Formula & Space group & Case & Method & Volume [Å³ per atom] & expt. \\
\hline
Hf2Ni3Si4 & P-3m1 & - & PBEsol & 15.0 & - \\
AgSc4AlSe8 & P-42m & +1.2% uniaxial strain along [100] & r2SCAN & 29.0 & - \\
Tl3NbO4 & I-42m & - & LDA & 21.3 & - \\
Cd4La3LuPd8 & R-3m & - & PET-OMat-S (machine-learned potential) & 21.6 & - \\
Sn3O4 & P21/c & +0.75% uniaxial strain along [001] & rev-vdW-DF2 & 16.8 & - \\
Bi2Si3O9 & P63/m & uniaxial [1-100] strain of +1.2% & PET-OMAD-S (machine-learned potential) & 13.8 & - \\
Ni & - & under biaxial strain of +1.5% in the (110) plane & OFR2 & 10.6 & unstrained Ni (Fm-3m): volume 10.94 Å³/atom (diffraction) \\
Zn2SiO4 & I-42d & under 2.5 GPa & rigid-ion Morse (force field) & 11.1 & Zn2SiO4 (R-3) at ambient pressure: volume 12.52 Å³/atom (diffraction) \\
SnGaCl5 & Immm & - & r2SCAN & 28.0 & - \\
Ti3Ag3Pd2 & R-3m & - & r2SCAN & 16.4 & - \\
AgPbSeF & P4/nmm & - & PBEsol & 19.5 & - \\
BaCd2P2 & P-3m1 & under biaxial strain of -3% in the (11-20) plane & PBEsol & 23.7 & - \\